| formula | space group | theory | volume [Å³/atom] | measured |
|---|---|---|---|---|
| scheelite-type potassium tetraoxorhenate(VII) | - | r2SCAN | 16.9 | volume 16.92 Å³/atom (diffraction) |
| V2MnO7 | P-1 | r2SCAN+U | 15.8 | - |
| PbC4F2 | P-1 | r2SCAN+rVV10 | 12.4 | - |
| Ni10LaCa | P6/mmm | r2SCAN | 13.7 | - |
| Mn2ZrN | P4/nmm | r2SCAN+rVV10 | 13.2 | - |
| Cr3O2F5 | C2/c | r2SCAN+U | 10.7 | - |
| Li2TlS2 | I4/mmm | PBE | 19.8 | - |
| hafnium zirconate | P21 | r2SCAN | 11.3 | - |